Calculated properties

crystal & symmetry & functional & V/N [Å³/atom] & expt. \\
\hline
rhombohedral ZnCl₂ & R-3m & PET-MAD-S 1.6+D3(BJ) (machine-learned potential) & 21.1 & ZnCl2 (P21/c): volume 25.33 Å³/atom (diffraction) \\